Simulation summary

CoAl2O4 (Fd-3m), on the lattice of CoNi2O4 by HSE06 → largest atomic spin magnetic moment 2.520 Bohr magnetons; vs observed: unstrained CoAl2O4 (spinel, Fd-3m): ordered moment = 1.9 μB (for Co, 3 K, neutron powder diffraction)
ScB3O6 (C2) by HSE06 → calculated band gap E$_g$ 6.2 eV
HgMgSeTe (R3m), +2.25% shear strain between [11-20] and [0001] by LDA → ΔE vs. the undeformed cell 0.454 meV atom⁻¹, shearing stress (τ) 0.221 GPa
BiTaC$_2$ (P6$_3$mc, No. 186), on the lattice of BiVC2 by HSE03 → calculated minimum vertical band gap 1.469 eV
ordered In$_{0.5}$Ga$_{0.5}$Sb (P3m1, No. 156), +3% shear strain between [11-20] and [1-100] by PBEsol → avg. NN distance r$_{NN}$ 2.693 angstrom, min. In–1NN distance 2.771 angstrom, maximum distance from In to its first-shell neighbors 2.822 angstrom
Cu$_2$PbSiO$_6$ (R3, No. 146) by PBEsol → volume per atom 10 Å^3/atom
ordered MnAs$_{0.25}$P$_{0.75}$ (P-6m2, No. 187) by PBE → volume per atom 14 Å^3/atom
PtCuAl2 (Cm) by PBE (remark: without LO-TO splitting) → highest optical phonon frequency at Γ 350 1/cm
PbSb2O6-type strontium metaantimonate by PBEsol → hole effective mass (harmonic mean over directions) 3.594 mₑ
ordered In$_{0.25}$Ga$_{0.75}$P (R3m, No. 160), +2.4% uniaxial strain along [1-100] by LDA → volume per atom 21 Å^3/atom
corundum-type gallia by revPBE → volume per atom 10 Å^3/atom; vs observed: Ga2O3 (C2/m): volume = 10.44 Å³/atom (273 K, diffraction)
Ti$_3$WSi$_8$ (Cm, No. 8) by PET-OMat-S (machine-learned potential) → lowest zone-center optical phonon frequency (negative if imaginary) 89.20 1/cm